{"compound": "Mg₂In₂S₃Te₂", "space_group": "P3̄m1", "method": "r2SCAN+D3(BJ)", "calculated Eg^dir [eV]": 1.999}
{"compound": "ScBiS₃", "space_group": "R3c", "system": "+2% biaxial strain in the (0001) plane", "method": "HSE", "remark": "doubtful", "me* [m_e]": 0.62}
{"compound": "Co₃Ni₃Cu", "space_group": "Cm", "method": "GGA-PBEsol", "volume [Å³ per atom]": 10.5}
{"compound": "MoWO6", "space_group": "P4mm", "system": "-2.4% uniaxial strain along [110]", "method": "rev-vdW-DF2", "remark": "doubtful: the gap is so narrow that the bands may be inverted", "hole conductivity effective mass (directional harmonic mean) [m_e]": 1.782}
{"compound": "LaPt₂P", "space_group": "Cmmm", "method": "GGA-PBEsol", "ΔEf [eV per atom]": -1.11}
{"compound": "ScInSi₂O₇", "space_group": "Imma", "method": "r²SCAN", "longest Si bond length in the first coordination shell [Å]": 1.810}
{"compound": "Rb2K2CdP2", "space_group": "R-3m", "method": "BEEF-vdW", "me* [m_e]": 0.26}
{"compound": "In2Ga2AsSb3", "space_group": "P3m1", "method": "r²SCAN", "bulk modulus B0 [GPa]": 49}
{"compound": "Ba₂RuCdN", "space_group": "P4/mmm", "system": "on the lattice of Ba2RuZnN", "method": "SevenNet-0 (machine-learned potential)", "C44 [GPa]": 12.44, "VRH Poisson's ratio": 0.346, "polycrystalline longitudinal elastic wave velocity vl [km/s]": 3.538, "transverse wave speed cT in a polycrystalline solid [km/s]": 1.715, "Debye characteristic temperature from elastic data [K]": 189.5}
{"compound": "Ir₅Pt", "space_group": "P4/mmm", "method": "GAM", "lowest zone-center optical phonon frequency (negative if imaginary) [cm^-1]": 78.84}
{"compound": "TeSe₂", "space_group": "R3̄m", "method": "HSE06+D3(BJ)", "calculated E_gap [eV]": 0.34}
{"compound": "NaF₅", "space_group": "I4₁/amd", "method": "PBE0-1/3", "calculated E_gap [eV]": 3.77}
{"compound": "LiFeI₄", "space_group": "P2/m", "system": "spins alternating (010) planes", "method": "HSE03", "magnetization M [μB/atom]": 0.00}
{"compound": "ZrMo₂O₈ (zirconium molybdate)", "space_group": "C2/m", "system": "+1.6% uniaxial strain along [001], other dimensions held", "method": "RS-DDH", "calculated Eg^dir [eV]": 4.991}
{"compound": "VAs", "space_group": "I41md", "method": "r²SCAN", "bulk modulus B0 [GPa]": 160}
{"compound": "Cu₂CrSe₄", "space_group": "P4̄2m", "method": "M06-SX", "calculated E_gap [eV]": 1.03}
{"compound": "V2SiGe", "space_group": "Pmc21", "method": "PET-OMat-S (machine-learned potential)", "bulk modulus B0 [GPa]": 158}
{"compound": "FeSn5", "space_group": "I4/mcm", "method": "DFT-LDA", "magnetization M [μB/atom]": 0.32}
{"compound": "Rb₃KMg₂Pb₂", "space_group": "Pm", "method": "PET-OMAD-S (machine-learned potential)", "ΔEf [eV per atom]": -0.13}
{"compound": "Zr₂V₂S₇Se", "space_group": "Cm", "method": "MACE-MPA-0 (machine-learned potential)", "Voigt–Reuss–Hill shear modulus [GPa]": 20.31, "Hill-averaged Young's modulus [GPa]": 51.44, "VRH Poisson's ratio": 0.266, "polycrystalline longitudinal elastic wave velocity vl [km/s]": 4.084, "transverse wave speed cT in a polycrystalline solid [km/s]": 2.304, "Debye characteristic temperature from elastic data [K]": 275.4}
{"compound": "Mg₂Zn₅STe₆", "space_group": "Cm", "system": "on the lattice of Mg2Cd5STe6", "method": "HSE", "calculated Eg^dir [eV]": 1.669}
{"compound": "AlTaO₄ (aluminum tantalate)", "space_group": "P2₁/c", "method": "GGA-PBEsol", "ΔEf [eV per atom]": -3.01}
{"compound": "VFe2Ni5", "space_group": "I4/mmm", "method": "PET-OMat-S (machine-learned potential)", "bulk modulus B0 [GPa]": 176}
{"compound": "PtFe₂Ni₅", "space_group": "Cmmm", "method": "GGA-PBEsol", "ρ [g/cm^3]": 11.02, "average distance from each atom to its closest neighbor [Å]": 2.475, "unit-cell edge length a [Å]": 5.044, "lattice parameter b [Å]": 7.088, "c [Å]": 5.058, "mean Pt-site bond distance (CN = 12) [Å]": 2.534}
{"compound": "FeBi₃O₇", "space_group": "C222₁", "method": "HSE12", "remark": "not the ground state", "calculated E_gap [eV]": 0.00}
{"compound": "CdI2-type silicon disulfide", "method": "rev-vdW-DF2", "volume [Å³ per atom]": 18.2, "observed": "SiS2 (I-42d): volume = 21.34 Å³/atom (diffraction)"}
{"compound": "Hf₅ZrC₂P₂", "space_group": "Amm2", "system": "+3% biaxial strain in the (100) plane", "method": "r²SCAN", "volume [Å³ per atom]": 16.6}
{"compound": "K₄RuO₄", "space_group": "C2/m", "method": "GGA-PBEsol", "ΔEf [eV per atom]": -1.30}
{"compound": "SrCu₃", "space_group": "R3̄m", "method": "PET-OMat-S (machine-learned potential)", "remark": "without LO-TO splitting", "highest-frequency Γ mode without LO–TO splitting [cm^-1]": 222}
{"compound": "AsS₂", "space_group": "P3̄m1", "method": "r²SCAN", "volume [Å³ per atom]": 21.1}
{"compound": "Fe₅Co₆In", "space_group": "Immm", "system": "-0.8% biaxial strain in the (001) plane", "method": "HSE", "DOS within ~0.4 eV of EF [states/eV per atom]": 0.141, "electron spin polarization in an energy window around EF [%]": 60.09, "largest local magnetic moment (spin contribution) [μ_B]": 3.253}
{"compound": "VPdAu", "space_group": "Pmmm", "system": "+2% uniaxial strain along [001]", "method": "HSE", "calculated E_gap [eV]": 0.00}